Compound, Space group, System, Method, Computed E_gap [eV], experimental value
alpha-Mg3Sb2, -, -1.5% isotropic strain within the (0001) plane, DFT (r2SCAN), 0.61, "unstrained Mg3Sb2 (α, P-3m1): band gap 0.82 eV (298 K)"
InBPSb, R3m, -, r2SCAN+rVV10, 0.63, -
Au2S, "Pn-3m, No. 224", -1% isotropic strain within the (001) plane, GW (G₀W₀@PBE), 2.45, -
TiSnC2, "P-4m2, No. 115", -, HSEsol, 1.41, -
Mg2Si, "Fm-3m, No. 225", -, LAK, 0.84, "band gap 0.77 eV (antifluorite, 0 K, indirect)"
GaP, -, -, GW (G₀W₀@PBE), 1.99, "band gap 2.25 eV (zincblende, 300 K)"
Ga2AlAs3, "Imm2, No. 44", -, DFT (PBEsol), 0.89, -
α-GeTe, R3m, -, HSE06@PBE, 0.65, band gap 0.6 eV (distorted rock salt)
SiC, "P3m1, No. 156", -0.75% isotropic strain within the (0001) plane, GFN1-xTB (tight binding), 1.10, "unstrained SiC (α, P63mc): band gap 2.99 eV (300 K)"
Zn2SSe, "P-4m2, No. 115", +1.5% isotropic strain within the (001) plane, PBE0@PBE, 3.43, -
CsCl-type CsBr, "Pm-3m, No. 221", P = 4 GPa, GW (G₀W₀@PBE), 6.50, "CsBr (CsCl type, Pm-3m) at ambient pressure: band gap 7.3 eV (mostly low-temperature values)"
zinc-blende BP, -, -, GW (G₀W₀@PBE), 1.94, "band gap 2.0 eV (adamantine, 300 K)"
double perovskite Cs2AgInBr6, -, -, hybrid DFT (HSE06), 1.36, "optical gap 2.36 eV (powder, diffuse reflectance)"
AlBP2, P-4m2, at 5 GPa, HSEsol, 1.09, -
C15 HfW2, Fd-3m, +1% uniaxial strain along [111], DFT (PBE), 0.00, -
cubic perovskite KZnF3, -, -, DFT (LDA), 3.71, -
LiI, "Cmcm, No. 63", using the InI cell parameters, GLLB-SC, 6.05, "unstrained LiI (NaCl structure, Fm-3m): band gap 6.1 eV"
rock-salt HfN, -, -2.4% isotropic strain within the (110) plane, DFT (PBE), 0.00, "unstrained HfN (Fm-3m): band gap 0 eV (a metal, no gap)"
GeSiC2, "P-4m2, No. 115", "+2% biaxial strain in (100), no Poisson relaxation", HSE06@PBE, 2.23, -
LaMg2, Fd-3m, on the lattice of LaAl2, DFT (r2SCAN), 0.00, "unstrained LaMg2 (C15, Fd-3m): band gap 0 eV (a metal, no gap)"
AlB2-type TiB2, P6/mmm, -1.5% biaxial strain in the (0001) plane, WC, 0.00, "unstrained TiB2 (P6/mmm): band gap 0 eV (a metal, no gap)"
InAlPAs, P3m1, +1.5% biaxial strain in the (0001) plane, GW (G₀W₀@PBEsol), 1.75, -
Ca2ZnN2, "I4/mmm, No. 139", -, HSEsol, 1.56, "optical gap 1.6 eV (roughly, an indirect gap, at 300 K, by diffuse reflectance, on a polycrystal)"
Al4AsP3, "P-43m, No. 215", -, GW (G₀W₀@PBEsol), 1.87, -